Formula	Symmetry	Case	Functional	Remark	Result	lab value
TiSn3O8	Immm, orthorhombic	-2% (001) biaxial strain	DFT-PBEsol	-	volume per atom 11.4 Å^3/atom	-
CuHg2GaS4	Ama2, orthorhombic	-	DFT-r2SCAN	-	formation enthalpy -0.44 eV per atom	-
Ca3Ga3Sn2VO14	P321	-	PBEsol+DMFT	-	computed band gap 2.34 eV	-
Al2W2O7	C2/m, monoclinic	under 2.5 GPa	r2SCAN+SOC	-	volume per atom 10.9 Å^3/atom	-
CrFe5Si2	I4/mmm, tetragonal	-	DFT-PBEsol	doubtful	mass density 7.726 g/cm³; mean nearest-neighbour distance 2.356 Å; a-axis lattice constant 3.821 Å; unit cell dimension c 11.40 Å; average nearest-neighbor distance at the 14-coordinate Si site 2.516 Å	-
Ag2Pd3Sn	C2/m, monoclinic	-	optB88-vdW	-	volume per atom 17.1 Å^3/atom	-
Pd5Ag2Te	I4mm, tetragonal	ε = +2.4% along [001], all other strain components zero	DFT-HSE06	-	electronic density of states near the Fermi level (within about 0.2 eV) 0.269 states/eV per atom; energy difference ΔE with respect to the unstrained lattice 5.118 meV per atom; uniaxial stress (tension positive) 3.812 GPa	-
Cr4Mg	I4/m, tetragonal	using the Cr4Al cell parameters	DFT-r2SCAN	-	computed band gap 0.00 eV	-
Ge3SnSe2Te2	P4mm, tetragonal	[110] axis strained uniaxially by +1.6%	DFT-HSE06	-	volume per atom 26.6 Å^3/atom	-
lithium aluminate	Cm, monoclinic	-	MS1	doubtful: it includes the strain energy of another functional's geometry	formation enthalpy -2.76 eV per atom	LiAlO2 (P41212): formation enthalpy -1190 kJ/mol (298 K, Kubaschewski's thermochemical tables)
Zr6AlSnC2	Fm-3m, cubic	using the Ti6AlSnC2 cell parameters	DFT-r2SCAN	-	electronic density of states near the Fermi level (within about 0.2 eV) 0.349 states/eV per atom	-
BaAgAlF6	P312, trigonal	-	AM05	doubtful	mh* (harmonic average over directions) 7.659 m_0	-
YLuAl2O6	P4/mmm, tetragonal	-	OFR2	-	CBM effective mass 0.46 m_0	-
HfMoVTe6	P3m1, trigonal	-	r2SCAN+rVV10	-	formation enthalpy -0.47 eV per atom	-
Ga2Sn4BiAs	Aem2, orthorhombic	+3.6% (001) biaxial strain	PET-OMat-S (machine-learned potential)	-	energy difference ΔE with respect to the unstrained lattice 13.12 meV per atom; average in-plane normal stress (+ tensile, − compressive) 1.698 GPa	-
Al6NAs5	R3, rhombohedral	-	PBEsol+D3(BJ)	doubtful: it includes the strain energy of another functional's geometry	formation enthalpy -0.45 eV per atom	-
Ge2N2O	Cmc2_1, orthorhombic	-	rMGGAC	doubtful	mh* (harmonic average over directions) 1.489 m_0	-
CaTiP2O8	C2/m, monoclinic	-	DFT-HSE06	-	volume per atom 12.3 Å^3/atom	-
calcium iridate	P6_322, hexagonal	under 6 GPa	mBEEF	-	electronic density of states near the Fermi level (within about 0.2 eV) 0.530 states/eV per atom	-
cadmium oxide	Fm-3m, cubic	+2% (001) biaxial strain, out-of-plane dimension fixed	DFT-HSE06	doubtful	computed min. direct gap 1.984 eV	unstrained CdO (Fm-3m): smallest direct gap 2.35 eV (295 K)
C4H8N10O8	P-1, triclinic	under 6 GPa	rVV10	-	mh* (harmonic average over directions) 2.607 m_0	-
Ba2PdIn7	P-4m2, tetragonal	-	DFT-PBEsol	-	formation enthalpy -0.43 eV per atom	-
B-tantalum pentoxide	-	+1.5% (001) biaxial strain	DFT-r2SCAN	-	volume per atom 12.2 Å^3/atom	unstrained Ta2O5 (Pmmm): volume 12.73 Å³/atom (diffraction)
Cd4MgS5	I-4m2, tetragonal	-	DFT-r2SCAN	-	volume per atom 24.8 Å^3/atom	-
Nb4V2Mo3	P-3m1, trigonal	+1% (0001) biaxial strain	DFT-r2SCAN	-	volume per atom 16.3 Å^3/atom	-
Cs2Cu2CrTe4	C2/m, monoclinic	-	DFT-r2SCAN	-	total magnetic moment per atom 0.31 μB/atom	-
Li2InGaTe4	I-42m	-	DFT-HSE06	-	computed band gap 1.58 eV	-
AuAg2SnBi	P3m1, trigonal	-	MACE-MPA-0 (machine-learned potential)	-	volume per atom 25.0 Å^3/atom	-
TaWN2	P-6m2	-	DFT-r2SCAN	without LO-TO splitting	maximum zone-center phonon frequency (no LO-TO splitting) 554 1/cm	-
BiSb3S2Se2Te2	Pm, monoclinic	[100] axis strained uniaxially by -3.6%	HSE06+D3	-	computed band gap 0.66 eV	-
W4MoGe3	I4/mcm, tetragonal	using the Nb4MoGe3 cell parameters	DFT-HSE06	-	computed band gap 0.00 eV	-
Pd6Cu	R-3, rhombohedral	-	DFT-PBEsol	-	electronic density of states near the Fermi level (within about 0.2 eV) 1.808 states/eV per atom; Voigt–Reuss–Hill shear modulus 53.20 GPa; E_VRH 146.5 GPa; stiffness matrix element C11 290.6 GPa; stiffness matrix element C12 161.6 GPa; stiffness matrix element C13 144.3 GPa	-